{"formula": "BrCs2F4In", "sg": "P4/mmm", "xc": "HSE", "calculated E_g [eV]": 3.5}
{"formula": "AsCsMoO6", "sg": "Ima2", "xc": "HSE", "calculated E_g [eV]": 3.5}
{"formula": "CaBiO2Br", "sg": "Cmcm", "xc": "an optimally tuned hybrid with spin-orbit coupling", "calculated E_g [eV]": 5.3}
{"formula": "Ag2BaGeS4", "sg": "I-42m", "xc": "HSE", "calculated E_g [eV]": 1.7, "observed": "optical gap 2.02 eV (at room temperature, by diffuse reflectance, on a polycrystalline sample)"}